When BaFSbSe2 (P-1) is measured, the volume is 26.88 Å³/atom (293 K, diffraction).
Q: What does r²SCAN+rVV10 give for BaFSbSe2 (P21/m)?
A: The average volume per atom is 26.2 Å³/atom.

In the lab, Ba3In2O6 (I4/mmm) shows a volume of 17.29 Å³/atom (diffraction).
Task: estimate the r2SCAN result for Ba3In2O6 (I4/mmm).
Answer: average volume per atom 17.4 Å³/atom

Task: estimate the r2SCAN result for BCsO4Zr (P-62m).
Answer: average volume per atom 15.0 Å³/atom

Q: What does r²SCAN+rVV10 give for Ac2GeCl2 (P-3m1)?
A: The average volume per atom is 31.4 Å³/atom.

Q: What does r2SCAN give for As2Cu3KNa2 (R-3m)?
A: The average volume per atom is 20.6 Å³/atom.

Task: estimate the r2SCAN result for BaK3MgSi (Pmmn).
Answer: average volume per atom 55.2 Å³/atom

Task: estimate the PBEsol result for Mg2PdPt4Zn3 (Pmmm).
Answer: average volume per atom 14.4 Å³/atom

Task: estimate the r²SCAN+rVV10 result for KSbTe2 (R-3m).
Answer: average volume per atom 35.2 Å³/atom

Q: What does r2SCAN give for In3La (Pm-3m)?
A: The average volume per atom is 27.1 Å³/atom.

As measured, Au2Ba (P6/mmm) has a volume of 27.44 Å³/atom (diffraction).
Q: What does r²SCAN+rVV10 give for Au2Ba (P6/mmm)?
A: The average volume per atom is 27.6 Å³/atom.

Q: What does r2SCAN give for AgNaSe (Pnma)?
A: The average volume per atom is 21.3 Å³/atom.

Q: What does r2SCAN give for ScTi3N4 (Pm-3m)?
A: The average volume per atom is 9.9 Å³/atom.

Task: estimate the PBEsol result for vanadium dioxyfluoride (Pc).
Answer: average volume per atom 12.8 Å³/atom

Task: estimate the optB86b-vdW result for Ba4Br2Sb5 (I4/mmm).
Answer: average volume per atom 34.8 Å³/atom

Q: What does r²SCAN+rVV10 give for AuCl6IRb2 (Cmmm)?
A: The average volume per atom is 33.7 Å³/atom.

Task: estimate the PBEsol result for C2LiN4Sc (C2/m).
Answer: average volume per atom 11.2 Å³/atom

Q: What does HSE06 give for B3O6Sb (C2)?
A: The average volume per atom is 11.4 Å³/atom.

Q: What does r2SCAN give for TiNbRu2 (Fm-3m)?
A: The average volume per atom is 15.1 Å³/atom.

Task: estimate the r2SCAN result for BaKN (F-43m).
Answer: average volume per atom 24.4 Å³/atom

Q: What does r²SCAN+D4 give for HfTe (P-6m2)?
A: The average volume per atom is 23.3 Å³/atom.

Task: estimate the r2SCAN result for In4NiSr (Cmcm).
Answer: average volume per atom 23.5 Å³/atom

Q: What does r²SCAN+U give for F3Li3MnO (P4/mmm)?
A: The average volume per atom is 9.1 Å³/atom.

Q: What does r2SCAN give for W3Al8 (C2/m)?
A: The average volume per atom is 14.9 Å³/atom.

Q: What does r2SCAN give for O12Rb4SbTa3 (R-3m)?
A: The average volume per atom is 15.2 Å³/atom.

Task: estimate the r2SCAN result for PdSiSr (P213).
Answer: average volume per atom 23.2 Å³/atom

Task: estimate the r2SCAN result for BaYCuS3 (Cmcm).
Answer: average volume per atom 23.1 Å³/atom

Task: estimate the r2SCAN result for Cr2NaO8Y (I-4m2).
Answer: average volume per atom 13.2 Å³/atom

Q: What does r²SCAN+rVV10 give for Br6CeK2 (P-31m)?
A: The average volume per atom is 38.0 Å³/atom.

Measurements on NaZnSb (P4/nmm) find a volume of 24.61 Å³/atom (diffraction).
Q: What does r2SCAN give for sodium zinc antimonide (P4/nmm)?
A: The average volume per atom is 24.2 Å³/atom.

In experiments on K3BiS3 (P213), the volume is 30.13 Å³/atom (298 K, diffraction).
Q: What does PBEsol give for K3BiS3 (P213)?
A: The average volume per atom is 29.3 Å³/atom.

Task: estimate the LDA result for CSc3Zn (Pm-3m).
Answer: average volume per atom 17.1 Å³/atom

Q: What does r²SCAN+rVV10 give for RbSCN (Cm)?
A: The average volume per atom is 23.0 Å³/atom.